r²SCAN run on rock-salt zirconium nitride (Fm-3m, No. 225), -3% equibiaxial strain in (111) finished: V/N = 12 Å^3/atom [experimental value: unstrained ZrN (Fm-3m): volume 11.99 Å³/atom (diffraction)]
PBEsol run on BeZn4SeTe4 (Imm2, No. 44) finished: minimum optical phonon frequency ω_min at the Γ point (imaginary modes negative) = 44.07 cm⁻¹, mean electronic dielectric constant ε_∞ = 8.456, n_avg (long-wavelength limit, mean over directions) = 2.908
HISS run on Sc2PN (P4/mmm, No. 123) finished: calculated band gap E_g = 0.0 eV
r²SCAN run on Nb2FeNiSn2 (I-42d, No. 122) finished: ρ = 8.466 g/cm^3, average nearest-neighbor distance ⟨d_NN⟩ = 2.548 Å, lattice parameter along the a axis = 5.955 Å, unit cell dimension c = 11.90 Å, average of the 8 shortest interatomic distances from the Fe site = 2.566 Å
r²SCAN run on LaZr3N4 (Cmmm, No. 65) finished: N(E) within ~0.2 eV of E_F = 0.288 states/eV per atom
r²SCAN run on RbLiPtF6 (P312, No. 149) finished: lattice parameter along the a axis = 5.246 Å, unit cell dimension c = 6.219 Å, ρ = 4.498 g/cm^3, average nearest-neighbor distance ⟨d_NN⟩ = 2.050 Å
PBEsol run on Sb4AlNAs4 (I-4, No. 82) finished: formation enthalpy = 0.2 eV atom⁻¹
PBEsol run on Ba2AgAuO4 (C2/m) finished: calculated band gap E_g = 1.0 eV
r²SCAN run on TiIrCu2 (P4/mmm, No. 123) finished: phonon contribution to the basal-plane electrical resistivity at room temperature = 25.36 μΩ cm, ρ_ph(300 K) along c = 69.58 μΩ cm, electron-phonon coupling constant λ = 0.453, electron MFP at room temperature = 3.785 nm
HSE12s run on BaSe3 (Cmcm) finished: V/N = 34 Å^3/atom [experimental value: BaSe3 (P-421m): volume 28.15 Å³/atom (diffraction)]
HSE06 run on KNaCa2F2Br4 (Amm2) finished: calculated band gap E_g = 5.8 eV
PET-OMAD-S (machine-learned potential) run on LuCuSn (P63/mmc, No. 194) finished: formation enthalpy = -0.5 eV atom⁻¹